First-principles data

According to LDA (VWN), YRu2P2 (I4/mmm) has a density of electronic states g(E) within roughly 0.2 eV on either side of the Fermi level of 0.373 states/eV per atom.
At the PBEsol level, φ-AgIn2 (I4/mcm) (at 4 GPa) shows a density of electronic states g(E) within roughly 0.2 eV on either side of the Fermi level of 0.374 states/eV per atom, a polarization-averaged intraband plasma energy of 8.406 eV, a bare in-plane plasma frequency ω_p,ab of 8.488 eV, a Drude plasma frequency for light polarized along c of 8.241 eV, a direction-averaged ρλ of 9.107 10⁻¹⁶ Ω m² and a ρλ perpendicular to the c-axis of 9.033 10⁻¹⁶ Ω m².
At the BLYP level, AlB2-type yttrium diboride (12 GPa) shows a density of electronic states g(E) within roughly 0.2 eV on either side of the Fermi level of 0.319 states/eV per atom, an average v_F of 5.907 10⁵ m/s, a polarization-averaged intraband plasma energy of 5.141 eV, a bare in-plane plasma frequency ω_p,ab of 5.345 eV, a Drude plasma frequency for light polarized along c of 4.708 eV and a direction-averaged ρλ of 11.62 10⁻¹⁶ Ω m².
At the PBEsol level, orthorhombic WTiN (Pmn2_1, no. 31) (using the ZrTiN cell parameters) shows a density of electronic states g(E) within roughly 0.2 eV on either side of the Fermi level of 0.673 states/eV per atom, a polarization-averaged intraband plasma energy of 3.631 eV and a direction-averaged ρλ of 13.40 10⁻¹⁶ Ω m².
According to WC, tetragonal TaNb2 (I4/mmm, no. 139) has a density of electronic states g(E) within roughly 0.2 eV on either side of the Fermi level of 1.324 states/eV per atom and an average v_F of 4.997 10⁵ m/s.
According to optB86b-vdW, trigonal PdNiSn2 (P-3m1, no. 164) has a density of electronic states g(E) within roughly 0.2 eV on either side of the Fermi level of 0.502 states/eV per atom and an average v_F of 7.368 10⁵ m/s.
According to r2SCAN, cubic magnesium silver antimonide (F-43m, no. 216) (3 GPa) has a density of electronic states g(E) within roughly 0.2 eV on either side of the Fermi level of 0.106 states/eV per atom.
At the PBE+SOC level, trigonal CaZn2Sb2 (P-3m1, no. 164) shows a density of electronic states g(E) within roughly 0.2 eV on either side of the Fermi level of 0.044 states/eV per atom.
According to PBEsol, tetragonal Ga2Ge (I4/mcm, no. 140) has a density of electronic states g(E) within roughly 0.2 eV on either side of the Fermi level of 0.391 states/eV per atom, a polarization-averaged intraband plasma energy of 8.574 eV, a bare in-plane plasma frequency ω_p,ab of 7.979 eV, a Drude plasma frequency for light polarized along c of 9.654 eV, a direction-averaged ρλ of 8.046 10⁻¹⁶ Ω m² and a ρλ perpendicular to the c-axis of 9.014 10⁻¹⁶ Ω m².
According to PBE, hcp Hf (P63/mmc) (-1% biaxial strain in the (0001) plane) has a density of electronic states g(E) within roughly 0.2 eV on either side of the Fermi level of 0.795 states/eV per atom, an average v_F of 3.904 10⁵ m/s, an elastic strain energy of 3.069 meV atom⁻¹ and a mean in-plane normal stress in the tension-positive convention of -2.154 GPa.
At the PBE level, TiS (P-6m2) (remark: doubtful) shows a density of electronic states g(E) within roughly 0.2 eV on either side of the Fermi level of 0.202 states/eV per atom.
According to r2SCAN+SOC, hexagonal TaMoN2 (P-6m2, no. 187) (using the VMoN2 cell parameters) has a density of electronic states g(E) within roughly 0.2 eV on either side of the Fermi level of 0.330 states/eV per atom.
At the PBEsol level, tetragonal NbRuRhAl (P4mm, no. 99) shows a density of electronic states g(E) within roughly 0.2 eV on either side of the Fermi level of 0.638 states/eV per atom, an average v_F of 4.139 10⁵ m/s, a Voigt–Reuss–Hill shear modulus of 93.32 GPa, a Young's modulus E in the Hill approximation of 246.5 GPa, an elastic tensor component C11 of 337.7 GPa and an elastic tensor component C12 of 152.8 GPa.
According to r2SCAN, cubic TaWMo2 (Fm-3m, no. 225) has a density of electronic states g(E) within roughly 0.2 eV on either side of the Fermi level of 0.436 states/eV per atom, an average v_F of 7.520 10⁵ m/s, a Voigt–Reuss–Hill shear modulus of 119.9 GPa, a Young's modulus E in the Hill approximation of 313.2 GPa, an elastic tensor component C11 of 480.1 GPa and an elastic tensor component C12 of 164.2 GPa.
According to r2SCAN, δ-AuSn (P63/mmc) (+3% biaxial strain in the (11-20) plane, other dimensions held) has a density of electronic states g(E) within roughly 0.2 eV on either side of the Fermi level of 0.326 states/eV per atom, an average v_F of 11.61 10⁵ m/s, an elastic strain energy of 22.16 meV atom⁻¹ and a mean in-plane normal stress in the tension-positive convention of 4.729 GPa.
According to PBEsol, hexagonal Ti2InB (P6_3/mmc, no. 194) (using the Ti2InC cell parameters) has a density of electronic states g(E) within roughly 0.2 eV on either side of the Fermi level of 0.588 states/eV per atom.
According to rVV10, hexagonal TaVN2 (P-6m2, no. 187) has a density of electronic states g(E) within roughly 0.2 eV on either side of the Fermi level of 0.084 states/eV per atom.
According to PBEsol, D022-TiGa3 (I4/mmm, no. 139) has a density of electronic states g(E) within roughly 0.2 eV on either side of the Fermi level of 0.356 states/eV per atom, an average v_F of 5.561 10⁵ m/s, a Voigt–Reuss–Hill shear modulus of 83.41 GPa, a Young's modulus E in the Hill approximation of 201.1 GPa, an elastic tensor component C11 of 209.2 GPa and an elastic tensor component C12 of 91.47 GPa.
At the vdW-DF level, hexagonal tantalum nitride (P6_3/mmc, no. 194) shows a density of electronic states g(E) within roughly 0.2 eV on either side of the Fermi level of 0.167 states/eV per atom and an average v_F of 3.657 10⁵ m/s.
At the LDA level, hexagonal beryllium (P6_3/mmc, no. 194) shows a density of electronic states g(E) within roughly 0.2 eV on either side of the Fermi level of 0.068 states/eV per atom.
According to PW91, L12 TiPd3 (remark: doubtful) has a density of electronic states g(E) within roughly 0.2 eV on either side of the Fermi level of 0.372 states/eV per atom.
At the r2SCAN+D3(BJ) level, cubic ordered RuGe0.5Si0.5 (Fm-3m, no. 225) shows a density of electronic states g(E) within roughly 0.2 eV on either side of the Fermi level of 0.140 states/eV per atom, a polarization-averaged intraband plasma energy of 6.215 eV and a direction-averaged ρλ of 14.98 10⁻¹⁶ Ω m².
According to r2SCAN, trigonal Zr2NbCN2 (P-3m1, no. 164) (using the Zr2VCN2 cell parameters) has a density of electronic states g(E) within roughly 0.2 eV on either side of the Fermi level of 0.280 states/eV per atom, a polarization-averaged intraband plasma energy of 6.117 eV, a bare in-plane plasma frequency ω_p,ab of 6.126 eV, a Drude plasma frequency for light polarized along c of 6.100 eV, a direction-averaged ρλ of 10.33 10⁻¹⁶ Ω m² and a ρλ perpendicular to the c-axis of 9.774 10⁻¹⁶ Ω m².
At the PBEsol level, Al (Fm-3m) shows a density of electronic states g(E) within roughly 0.2 eV on either side of the Fermi level of 0.403 states/eV per atom, an average v_F of 14.14 10⁵ m/s, a polarization-averaged intraband plasma energy of 12.42 eV and a direction-averaged ρλ of 5.020 10⁻¹⁶ Ω m². In the lab, it shows a plasma energy of 14.76 eV (Drude parameter) and a product of resistivity and mean free path of 7.6 10⁻¹⁶ Ω m² (single crystal, by Fuchs' model, residual resistivity against thickness).